{"compound": "MnCuCd2", "space_group": "P4/mmm, tetragonal", "method": "GGA-PBE", "DOS within ~0.2 eV of EF [states/eV per atom]": 0.617, "spin polarization P close to the Fermi level [%]": -50.96, "largest single-site spin moment (m_max) [μB]": 3.720}
{"compound": "TiMg", "space_group": "P-6m2", "method": "LDA", "DOS within ~0.2 eV of EF [states/eV per atom]": 0.954, "average Fermi velocity [10⁵ m/s]": 2.759, "energy relative to the CuPt-type phase [meV atom⁻¹]": 19.30}
{"compound": "Ga3ScO6", "space_group": "Cm", "system": "-1.2% biaxial strain in the (001) plane", "method": "GGA-PBEsol", "remark": "doubtful", "direction-averaged hole mass mh (harmonic mean) [m₀]": 3.617}
{"compound": "Y3AlN4", "space_group": "R-3m, rhombohedral", "system": "in the unit cell of Y3ScN4", "method": "WC", "calculated Eg^dir [eV]": 1.161}
{"compound": "TiCoAl2", "space_group": "P4/mmm, tetragonal", "method": "SCAN", "DOS within ~0.2 eV of EF [states/eV per atom]": 0.692, "average Fermi velocity [10⁵ m/s]": 3.391}
{"compound": "W2ReO9", "space_group": "Cmmm, orthorhombic", "method": "MS2", "remark": "doubtful: it includes the strain energy of another functional's geometry", "formation energy from the elements [eV per atom]": -1.9}
{"compound": "Ag2InN2I", "space_group": "I-4m2, tetragonal", "system": "ε_biax = +0.5% in the (001) plane", "method": "GGA-PBEsol", "volume [Å3/atom]": 17}
{"compound": "HfZr2GeO8", "space_group": "Cm", "method": "LDA", "remark": "doubtful: it includes the strain energy of another functional's geometry", "formation energy from the elements [eV per atom]": -3.3}
{"compound": "BST50", "space_group": "P4/mmm, tetragonal", "system": "P4/mmm configuration, 33% heteroatomic pairs", "method": "HSE", "remark": "doubtful: it includes the strain energy of another functional's geometry", "total-energy difference E − E(ordered Fm-3m) [meV atom⁻¹]": -7.143}
{"compound": "Sr2RuO2S2", "space_group": "Imm2", "method": "WC", "remark": "doubtful: it includes the strain energy of another functional's geometry", "formation energy from the elements [eV per atom]": -1.6}
{"compound": "lead titanate", "space_group": "Amm2, orthorhombic", "system": "ε_biax = +2% in the (001) plane", "method": "MACE-MPA-0 (machine-learned potential)", "volume [Å3/atom]": 13, "experimental value": "unstrained PbTiO3 (P4mm): volume = 12.67 Å³/atom (158 K, diffraction)"}
{"compound": "Ga6Sb5Bi", "space_group": "P-4m2, tetragonal", "method": "GGA-PBE", "remark": "without LO-TO splitting", "highest optical phonon frequency at Γ [cm⁻¹]": 213}
{"compound": "GaNbC2", "space_group": "P63mc, hexagonal", "method": "GGA-PBE", "incompressibility [GPa]": 152}
{"compound": "HoRu2Ge2", "space_group": "I4/mmm, tetragonal", "method": "GGA-PBEsol", "DOS within ~0.2 eV of EF [states/eV per atom]": 1.228, "spin polarization P close to the Fermi level [%]": -54.57, "largest single-site spin moment (m_max) [μB]": 3.633, "experimental value": "ordered moment = 6.6 μB (for Ho)"}
{"compound": "PbCdSSe", "space_group": "P3m1, trigonal", "system": "uniaxial [11-20] strain of +0.5%", "method": "r²SCAN", "volume [Å3/atom]": 25}
{"compound": "In2GaAl3N6", "space_group": "Cm, monoclinic", "method": "LDA", "volume [Å3/atom]": 12}
{"compound": "LiZn", "space_group": "Fd-3m, cubic", "method": "PET-OMat-S (machine-learned potential)", "formation energy from the elements [eV per atom]": -0.2}
{"compound": "CdI2-type hafnium disulfide", "method": "LDA", "min. optical phonon freq. at Γ (imag. as negative) [cm⁻¹]": 155.1}
{"compound": "B2NP", "space_group": "R3m, rhombohedral", "method": "GGA-PBEsol", "volume [Å3/atom]": 9}
{"compound": "MgZn5O6", "space_group": "P3m1", "system": "+1.6% biaxial strain in the (10-10) plane, other dimensions held", "method": "GGA-PBE", "remark": "doubtful: the differences between the cells may be largely numerical noise or rounding", "direction-averaged hole mass mh (harmonic mean) [m₀]": 0.570}
{"compound": "CuPt-ordered GaAlAs2", "method": "WC", "calculated VBM–CBM gap [eV]": 0.8}
{"compound": "ZrSnHf2Si4O16", "space_group": "Immm, orthorhombic", "system": "ε_biax = -3.6% in the (001) plane", "method": "RPBE", "electron effective mass m* [m₀]": 0.63}
{"compound": "rock-salt yttrium phosphide", "method": "GGA-PBE", "mass per unit volume [g cm⁻³]": 4.371, "average distance from each atom to its closest neighbor [angstrom]": 2.834, "unit-cell parameter a [angstrom]": 5.669, "average distance from the P site to its 6 nearest neighbors [angstrom]": 2.834, "experimental value": "density = 4.32 g/cm³ (X-ray), a = 5.652 Å (diffraction)"}
{"compound": "hcp iridium", "method": "GGA-PBEsol", "DOS within ~0.2 eV of EF [states/eV per atom]": 1.159, "average Fermi velocity [10⁵ m/s]": 5.487}